With PBEsol, we obtain for tetragonal Ga2AlAs3 in P-4m2 (ε_biax = +4.5% in the (110) plane) a cell volume per atom of 24.0 Å3/atom. With LDA, we obtain for orthorhombic GeSe (ε_biax = -2.4% in the (100) plane) a cell volume per atom of 20.4 Å3/atom. Experiment gives unstrained GeSe (Pnma) a volume of 22.57 Å³/atom (diffraction).